Simulation summary

With r2SCAN+rVV10, we obtain for GdIn16VAs6Se36 (space group P1) (remark: the magnetic order is undecided) a highest magnetic moment on any atom of 6.98 Bohr magnetons, a magnetic polarization J of 0.04 T and a ferromagnetic stabilization energy relative to the lowest competing magnetic order of -1 meV per magnetic atom. Calculations on In13GdSe21 (space group R3) with r2SCAN+rVV10 (remark: the magnetic order is undecided) yield a highest magnetic moment on any atom of 6.98 Bohr magnetons, a magnetic polarization J of 0.08 T and a ferromagnetic stabilization energy relative to the lowest competing magnetic order of 0.0 meV per magnetic atom. Calculations on Ni2Co3Ge3B (space group P6_3/mcm) with DFT-r2SCAN yield a highest magnetic moment on any atom of 0.89 Bohr magnetons, a magnetic polarization J of 0.00 T, a magnitude of the spin polarization at the Fermi level of 0.00 % and a ferromagnetic stabilization energy relative to the lowest competing magnetic order of -37 meV per magnetic atom. With r2SCAN+U, we obtain for MoW2Fe2O12 (space group P2_1/c) (remark: the magnetic order is undecided) a highest magnetic moment on any atom of 4.04 Bohr magnetons, a magnetic polarization J of 0.00 T and a ferromagnetic stabilization energy relative to the lowest competing magnetic order of -5 meV per magnetic atom. Calculations on Ga3Zn2Co3 (space group C2/m) with r2SCAN+rVV10 yield a highest magnetic moment on any atom of 1.09 Bohr magnetons, a magnetic polarization J of 0.00 T, a magnitude of the spin polarization at the Fermi level of 0.00 % and a ferromagnetic stabilization energy relative to the lowest competing magnetic order of -6 meV per magnetic atom. With DFT-r2SCAN, we obtain for Ni2Na3O6 (space group C2/m) (remark: the magnetic order is undecided) a highest magnetic moment on any atom of 0.13 Bohr magnetons, a magnetic polarization J of 0.10 T and a magnitude of the spin polarization at the Fermi level of 100 %. With DFT-r2SCAN, we obtain for FeB-type LaSi (space group Pnma) a highest magnetic moment on any atom of 0.08 Bohr magnetons, a magnetic polarization J of 0.00 T, a magnitude of the spin polarization at the Fermi level of 0.00 % and a ferromagnetic stabilization energy relative to the lowest competing magnetic order of -7 meV per magnetic atom. Calculations on Mn2WSc (space group Fm-3m) with DFT-PBEsol yield a highest magnetic moment on any atom of 0.41 Bohr magnetons, a magnetic polarization J of 0.13 T, a magnitude of the spin polarization at the Fermi level of 38 % and a ferromagnetic stabilization energy relative to the lowest competing magnetic order of 5 meV per magnetic atom. With r2SCANh, we obtain for FeNiMg6O8 (space group I4/mmm) a highest magnetic moment on any atom of 3.35 Bohr magnetons, a magnetic polarization J of 0.16 T and a ferromagnetic stabilization energy relative to the lowest competing magnetic order of -131 meV per magnetic atom. With r2SCAN+U, we obtain for Ge2MoO6 (space group P4_2/mnm) a highest magnetic moment on any atom of 1.11 Bohr magnetons, a magnetic polarization J of 0.00 T and a ferromagnetic stabilization energy relative to the lowest competing magnetic order of -8 meV per magnetic atom. Calculations on HfMn2O7 (space group Pa-3) with DFT-r2SCAN yield a highest magnetic moment on any atom of 1.31 Bohr magnetons, a magnetic polarization J of 0.00 T and a ferromagnetic stabilization energy relative to the lowest competing magnetic order of -79 meV per magnetic atom. Calculations on MoScO3 (space group R3c) with r2SCAN+U yield a highest magnetic moment on any atom of 1.71 Bohr magnetons, a magnetic polarization J of 0.00 T and a ferromagnetic stabilization energy relative to the lowest competing magnetic order of -38 meV per magnetic atom. Calculations on NbCr2FeMgLiO8 (space group C2/m) with DFT-r2SCAN (remark: the magnetic order is undecided) yield a highest magnetic moment on any atom of 3.47 Bohr magnetons and a magnetic polarization J of 0.00 T. Calculations on BiRu4Zr3 (space group R-3m) with r2SCAN+rVV10 yield a highest magnetic moment on any atom of 0.42 Bohr magnetons, a magnetic polarization J of 0.08 T, a magnitude of the spin polarization at the Fermi level of 95 % and a ferromagnetic stabilization energy relative to the lowest competing magnetic order of 18 meV per magnetic atom. With r2SCAN+rVV10, we obtain for Cu2CaBa2Si2 (space group R-3m) (remark: the magnetic order is undecided) a highest magnetic moment on any atom of 0.05 Bohr magnetons, a magnetic polarization J of 0.05 T and a magnitude of the spin polarization at the Fermi level of 26 %. With DFT-r2SCAN, we obtain for NbFe2Mn6N9 (space group C2/m) a highest magnetic moment on any atom of 3.36 Bohr magnetons, a magnetic polarization J of 0.00 T, a magnitude of the spin polarization at the Fermi level of 0.00 % and a ferromagnetic stabilization energy relative to the lowest competing magnetic order of -54 meV per magnetic atom. With DFT-r2SCAN, we obtain for Al32Co15Hf12 (space group P4/mmm) a highest magnetic moment on any atom of 0.65 Bohr magnetons, a magnetic polarization J of 0.08 T and a magnitude of the spin polarization at the Fermi level of 33 %. With DFT-r2SCAN, we obtain for Th4CaN4 (space group P2/m) (remark: the magnetic order is undecided) a highest magnetic moment on any atom of 0.08 Bohr magnetons, a magnetic polarization J of 0.03 T and a magnitude of the spin polarization at the Fermi level of 15 %. With DFT-r2SCAN, we obtain for InCuCoNb (space group F-43m) a highest magnetic moment on any atom of 1.18 Bohr magnetons, a magnetic polarization J of 0.00 T, a magnitude of the spin polarization at the Fermi level of 0.00 % and a ferromagnetic stabilization energy relative to the lowest competing magnetic order of -65 meV per magnetic atom. With r2SCAN+rVV10, we obtain for Hf2PdTe2 (space group I4/mmm) (remark: the magnetic order is undecided) a highest magnetic moment on any atom of 0.24 Bohr magnetons, a magnetic polarization J of 0.00 T, a magnitude of the spin polarization at the Fermi level of 0.00 % and a ferromagnetic stabilization energy relative to the lowest competing magnetic order of -3 meV per magnetic atom. Experimentally, V2CuO6 (P-1) has an ordered moment of 0.7 μB (triclinic, for Cu, 0 K, powder neutron diffraction with NMR extrapolation). With r2SCAN+U+rVV10, we obtain for α-V2CuO6 a highest magnetic moment on any atom of 0.71 Bohr magnetons, a magnetic polarization J of 0.00 T and a ferromagnetic stabilization energy relative to the lowest competing magnetic order of -6 meV per magnetic atom. Calculations on Ga7ZnAg8O16 (space group R-3m) with DFT-r2SCAN (remark: the magnetic order is undecided) yield a highest magnetic moment on any atom of 0.07 Bohr magnetons, a magnetic polarization J of 0.03 T, a magnitude of the spin polarization at the Fermi level of 43 % and a ferromagnetic stabilization energy relative to the lowest competing magnetic order of 3 meV per magnetic atom. Calculations on GaIr4Fe2Li (space group Pmm2) with DFT-r2SCAN yield a highest magnetic moment on any atom of 3.16 Bohr magnetons, a magnetic polarization J of 0.00 T, a magnitude of the spin polarization at the Fermi level of 0.00 % and a ferromagnetic stabilization energy relative to the lowest competing magnetic order of -71 meV per magnetic atom. With DFT-r2SCAN, we obtain for RuNa7K8C16 (space group Pm) (remark: the magnetic order is undecided) a highest magnetic moment on any atom of 1.57 Bohr magnetons, a magnetic polarization J of 0.06 T and a ferromagnetic stabilization energy relative to the lowest competing magnetic order of -2 meV per magnetic atom.